Computed values

- silver platinum tin sulfide AgPt8Sn7S8 (P1, triclinic): r²SCAN crystal density 9.84 g/cm3, E_hull (compound itself excluded from the hull) 90 meV per atom, cohesive energy of the solid 4.48 eV atom⁻¹, density of states at the Fermi level 0.29 per eV per atom
- scandium bismuth selenide Sc5Bi4Se (I4/mmm, tetragonal), (001) face: r²SCAN (remark: on the second side of (001), next to Sc) r2SCAN E_act for CO2_ads dissociation 1.49 eV, dissociative adsorption barrier of gas-phase CO2 (r2SCAN) 0.955 eV, r2SCAN transition-state energy for CO2 dissociation 0.95 eV
- intermetallic PrEuPd4 (F-43m, cubic), (311) face: r²SCAN surface energy γ 1.23 J/m²
- MnBi31O32Se16 (P4mm, tetragonal), (111) face: r²SCAN surface energy γ 0.48 J/m²
- samarium palladium oxide Sm2PdO4 (I4/mmm, tetragonal): HSE (remark: 4f levels left out) calculated band gap 0.65 eV
- thallium copper telluride TlCu4Te3 (P4/mmm, tetragonal), (001) face: r²SCAN E_vac − E_F 3.43 eV
- NiAl7W12O48 (P1): r²SCAN crystal density 5.10 g/cm3, E_hull (compound itself excluded from the hull) 33 meV per atom, cohesive energy of the solid 6.34 eV atom⁻¹
- rubidium tin telluride RbSnTe3 (P-1, triclinic): HSE calculated band gap 1.38 eV
- chromium iridium oxide CrIrO4 (Cmmm, orthorhombic): r2SCAN+U crystal density 8.35 g/cm3, E_hull (compound itself excluded from the hull) -4 meV per atom, density of states at the Fermi level 0.36 per eV per atom
- In2GeS (I-42d, tetragonal): r²SCAN bulk modulus B 52 GPa
- intermetallic Sr2NiZn (R3m, rhombohedral): r2SCAN+rVV10 enthalpy of formation -0.13 eV atom⁻¹
- magnesium indium nitride Mg2InN (P63/mmc, hexagonal): r²SCAN enthalpy of formation -0.57 eV atom⁻¹
- titanium molybdenum telluride Ti4MoTe4 (I4/m, tetragonal), treated as non-magnetic: r²SCAN calculated band gap 0.00 eV
- intermetallic Pd4Cu3 (C2/m, monoclinic), (421) face: r²SCAN E_vac − E_F 4.88 eV
- intermetallic Mn2Pd3 (C2/m, monoclinic): r²SCAN enthalpy of formation -0.36 eV atom⁻¹
- niobium nitride Nb2N3 (Pnma, orthorhombic), single molybdenum impurity atom: r²SCAN E_sol(Mo) -1.25 eV, enthalpy of solution of Mo at saturation -0.04 eV, ΔV per Mo atom -1.3 Å³
- scandium manganese germanide ScMnGe (P-62m, hexagonal): r²SCAN mean E_vac for a set of vacancies 1.51 eV
- ZrSi2O6 (C2/c, monoclinic), Fe_i center: r2SCAN, against HSE06's band edges donor ionisation energy (E_C − E_D) 1.62 eV, acceptor CTL w.r.t. VBM 6.14 eV, distance of the deepest charge transition level from the closer band edge 2.80 eV
- bismuth scandium sulfide BiScS3 (Pnma, orthorhombic): r2SCAN+rVV10 crystal density 5.01 g/cm3, E_hull (compound itself excluded from the hull) 8 meV per atom, cohesive energy of the solid 4.52 eV atom⁻¹
- Hg2GeTe4 (I-4, tetragonal), temperature: 300: r2SCAN+rVV10 κ_L,c(300 K) from DFT (r2SCAN) + phonon BTE 0.79 W/mK; vs experiment: thermal conductivity 1 W/(m K) (polycrystal, 323 K, less the electrons' part)
- potassium palladium antimonide KPd5Sb3 (Cmcm, orthorhombic), (001) face: r²SCAN E_vac − E_F 3.13 eV
- Cs2CdSe2 (Ibam): rev-vdW-DF2 net magnetic moment μ 0.00 Bohr magnetons per atom
- NaCo2Al9 (P6/mmm), (10-10) surface, no spin: r²SCAN surface energy γ 1.27 J/m²
- neodymium manganese nitride Nd2MnN3 (Immm, orthorhombic): r²SCAN modulus of elasticity in shear 103 GPa, tensile modulus 254 GPa